Calculated properties

Compound & Space group & Case & experiment & Method & Result \\
\hline
AuAg₂In & P6̄m2 & - & - & GGA-PBEsol & unit-cell edge length a 2.993 Å; lattice parameter c 9.343 Å; density 12.08 g/cm³; average distance from each atom to its closest neighbor 2.883 Å \\
Nb₂Ni₃Si & P6₃/mmc & - & - & GGA-PBE & unit-cell edge length a 4.864 Å; lattice parameter c 7.694 Å \\
TaVS₅ & Pm & external pressure of 1.5 GPa & - & GGA-PBEsol & unit-cell edge length a 4.562 Å; b-axis length 4.084 Å; lattice parameter c 7.300 Å; density 4.792 g/cm³; average distance from each atom to its closest neighbor 2.276 Å; shortest S nearest-neighbour distance 2.198 Å \\
FeRhC & Pnma & - & - & GGA-PBE & unit-cell edge length a 5.300 Å; b-axis length 3.835 Å; lattice parameter c 5.971 Å \\
BiGaO₃ & R3c & - & - & LDA & unit-cell edge length a 5.475 Å; lattice parameter c 13.49 Å; density 9.296 g/cm³; average distance from each atom to its closest neighbor 2.002 Å \\
InGaSe2 & P4/mmm & +3% biaxial strain in the (001) plane & - & GGA-PBEsol & unit-cell edge length a 4.092 Å; lattice parameter c 5.517 Å; density 6.157 g/cm³; average distance from each atom to its closest neighbor 2.758 Å; shortest Se nearest-neighbour distance 2.758 Å; first-shell Se bond distance (max.) 2.893 Å \\
Ti3CN2 & Immm & -1.6% biaxial strain in the (001) plane & - & GGA-PBE & unit-cell edge length a 2.974 Å; b-axis length 4.201 Å; lattice parameter c 9.173 Å; density 5.320 g/cm³; average distance from each atom to its closest neighbor 2.101 Å; shortest Ti nearest-neighbour distance 2.101 Å \\
Gd₂ZnTiO₆ & P2₁/c & - & - & PBE+U & unit-cell edge length a 5.405 Å; b-axis length 5.726 Å; lattice parameter c 9.429 Å; lattice angle β of the conventional cell 124.5 ° \\
ordered TiS₀.₅Se₁.₅ & - & two-dimensional (2D) nanosheet, uniaxial strain of -0.75% in the sheet plane, transverse to the shortest primitive vector & - & LDA & unit-cell edge length a 3.397 Å; b-axis length 5.856 Å; average distance from each atom to its closest neighbor 2.438 Å; thickness d from the bottommost to the topmost atom 3.142 Å; shortest Se nearest-neighbour distance 2.500 Å; first-shell Se bond distance (max.) 2.534 Å \\
NbWSi₄ & C2/m & ε_[010] = +0.75%, uniaxial & - & GGA-PBE & unit-cell edge length a 8.659 Å; b-axis length 3.279 Å; lattice parameter c 6.497 Å; density 7.551 g/cm³; average distance from each atom to its closest neighbor 2.655 Å; shortest W nearest-neighbour distance 2.651 Å \\
NiCrAlO₄ & Imma & - & - & PBE+U & unit-cell edge length a 5.797 Å; b-axis length 6.029 Å; lattice parameter c 8.214 Å \\
B11 TiCu & - & - & a = 3.118, c = 5.921 Å (θ-CuTi); TiCu (amorphous): density = 6.25 g/cm³ & GGA-PBEsol & unit-cell edge length a 3.077 Å; lattice parameter c 5.840 Å; density 6.690 g/cm³; average distance from each atom to its closest neighbor 2.566 Å; shortest Ti nearest-neighbour distance 2.605 Å; first-shell Ti bond distance (max.) 3.125 Å \\
YSc₄N₅ & Immm & +0.8% (001) biaxial strain & - & r²SCAN & unit-cell edge length a 3.267 Å; b-axis length 4.644 Å; lattice parameter c 16.19 Å; density 4.580 g/cm³; average distance from each atom to its closest neighbor 2.265 Å; shortest Sc nearest-neighbour distance 2.244 Å \\
Pb₂SnHfO₆ & P4/mmm & - & - & GGA-PBEsol & unit-cell edge length a 4.105 Å; lattice parameter c 8.138 Å; density 9.777 g/cm³; average distance from each atom to its closest neighbor 2.208 Å; shortest Pb nearest-neighbor distance 2.878 Å \\
K2TaVO6 & Amm2 & -2.25% biaxial strain in the (001) plane & - & GGA-PBEsol & unit-cell edge length a 7.422 Å; b-axis length 5.527 Å; lattice parameter c 5.824 Å; density 5.645 g/cm³; average distance from each atom to its closest neighbor 1.976 Å; shortest K nearest-neighbour distance 2.667 Å \\
TaMo₃S₈ & Pmm2 & ε_[001] = -1.6%, uniaxial & - & r2SCAN+D3(BJ) & unit-cell edge length a 3.227 Å; b-axis length 12.22 Å; lattice parameter c 5.480 Å; density 5.571 g/cm³; average distance from each atom to its closest neighbor 2.402 Å; shortest Ta nearest-neighbour distance 2.430 Å \\
ReO3-type scandium(III) fluoride & - & - & a = 4.014 Å (295 K, powder X-ray diffraction), density = 2.5 g/cm³ & GGA-PBE & unit-cell edge length a 4.070 Å; density 2.511 g/cm³; average distance from each atom to its closest neighbor 2.035 Å \\
CoNiSi₂ & Pmc2₁ & -0.8% (001) biaxial strain & - & GGA-PBEsol & unit-cell edge length a 3.082 Å; b-axis length 5.704 Å; lattice parameter c 5.231 Å; density 6.276 g/cm³; average distance from each atom to its closest neighbor 2.253 Å; shortest Ni nearest-neighbour distance 2.273 Å \\
ZnPtF₆ & R3̄ & - & a = 4.98, c = 13.82 Å (diffraction), density = 6.31 g/cm³ (LiSbF6 type, powder) & GGA-PBEsol & unit-cell edge length a 4.989 Å; lattice parameter c 13.73 Å; density 6.304 g/cm³; average distance from each atom to its closest neighbor 1.952 Å; shortest Zn nearest-neighbour distance 2.022 Å; first-shell Zn bond distance (max.) 2.022 Å \\
bixbyite yttrium sesquioxide & - & external pressure of 12 GPa & Y2O3 (bixbyite, Ia-3) at ambient pressure: a = 10.6 Å (phase in directionally solidified NiO-Y2O3 eutectic, X-ray diffraction); Y2O3 (cubic, Ia-3) at ambient pressure: density = 5.03 g/cm³ (X-ray density) & GGA-PBEsol & unit-cell edge length a 10.30 Å; density 5.489 g/cm³; average distance from each atom to its closest neighbor 2.182 Å; shortest Y nearest-neighbour distance 2.178 Å; first-shell Y bond distance (max.) 2.283 Å; ΔV/V0 -6.697 % \\
wolframite-type nickel tungsten oxide & - & - & a = 4.599, b = 5.661, c = 4.907 Å (powder, on the paper's own axes) & r²SCAN & unit-cell edge length a 4.586 Å; b-axis length 5.663 Å; lattice parameter c 4.920 Å; density 7.968 g/cm³; average distance from each atom to its closest neighbor 1.883 Å; lattice angle β of the conventional cell 90.06 ° \\
zirconium(IV) molybdate (ZrMo₂O₈) & P3̄m1 & +1.5% (0001) biaxial strain & unstrained ZrMo2O8 (phase not stated): density = 3.9 g/cm³ & PBE+D3(BJ) & unit-cell edge length a 6.013 Å; density 3.955 g/cm³; average distance from each atom to its closest neighbor 1.794 Å; shortest Zr nearest-neighbour distance 2.093 Å; first-shell Zr bond distance (max.) 2.093 Å; strain perpendicular to the (0001) plane -5.444 % \\
ordered Ba₀.₅Sr₀.₅Hf₀.₅Ti₀.₅O₃ & Pmmm & -2% (100) biaxial strain & - & GGA-PBEsol & unit-cell edge length a 4.099 Å; b-axis length 5.574 Å; lattice parameter c 5.577 Å; density 7.132 g/cm³; average distance from each atom to its closest neighbor 2.127 Å; shortest Ba nearest-neighbour distance 2.787 Å \\
CaCeFe₂O₆ & R32 & external pressure of 4 GPa & - & GGA-PBEsol & unit-cell edge length a 5.342 Å; lattice parameter c 12.62 Å; density 6.194 g/cm³; average distance from each atom to its closest neighbor 1.980 Å; shortest O nearest-neighbour distance 1.895 Å; first-shell O bond distance (max.) 1.918 Å \\
B27 titanium monosilicide & - & - & a = 6.55, b = 3.64, c = 4.99 Å (published cell of synthetic TiSi, on the paper's own axes), density = 4.21 g/cm³ (X-ray) & r²SCAN & unit-cell edge length a 6.509 Å; b-axis length 3.634 Å; lattice parameter c 4.992 Å; density 4.273 g/cm³; average distance from each atom to its closest neighbor 2.477 Å; shortest Ti nearest-neighbour distance 2.563 Å \\
BiSbAs₂O₁₀ & P1̄ & -2% (100) biaxial strain & - & GGA-PBE & unit-cell edge length a 5.559 Å; b-axis length 5.651 Å; lattice parameter c 7.251 Å; density 5.276 g/cm³; average distance from each atom to its closest neighbor 1.794 Å; shortest Bi nearest-neighbour distance 2.058 Å \\
In₇PAs₆ & R3 & - & - & r²SCAN & unit-cell edge length a 11.37 Å; lattice parameter c 10.53 Å; density 5.426 g/cm³; average distance from each atom to its closest neighbor 2.615 Å \\
BaSrNiAsO₆ & I4̄m2 & - & - & GGA-PBEsol & unit-cell edge length a 5.471 Å; lattice parameter c 7.735 Å; density 6.521 g/cm³; average distance from each atom to its closest neighbor 2.069 Å \\
TiRuO₄ & P2₁/c & - & - & GGA-PBEsol & unit-cell edge length a 4.846 Å; b-axis length 4.827 Å; lattice parameter c 4.872 Å; density 6.207 g/cm³; average distance from each atom to its closest neighbor 1.965 Å; lattice angle β of the conventional cell 91.33 ° \\
ordered Al₀.₂₅In₀.₅Ga₀.₂₅As & P4̄2m & ε_[001] = +0.8%, uniaxial & - & r²SCAN & unit-cell edge length a 5.859 Å; lattice parameter c 5.959 Å; density 5.082 g/cm³; average distance from each atom to its closest neighbor 2.516 Å; shortest Al nearest-neighbour distance 2.479 Å; first-shell Al bond distance (max.) 2.479 Å \\
GeSi₂N₄ & Imma & ε_[100] = -1.2%, uniaxial & - & GGA-PBEsol & unit-cell edge length a 5.517 Å; b-axis length 5.602 Å; lattice parameter c 7.951 Å; density 4.996 g/cm³; average distance from each atom to its closest neighbor 1.822 Å; shortest Si nearest-neighbour distance 1.769 Å \\
PdAuBi₈ & C222 & ε_[010] = -2.25%, uniaxial & - & GGA-PBEsol & unit-cell edge length a 6.696 Å; b-axis length 12.39 Å; lattice parameter c 6.761 Å; density 11.69 g/cm³; average distance from each atom to its closest neighbor 2.913 Å; shortest Bi nearest-neighbour distance 2.889 Å \\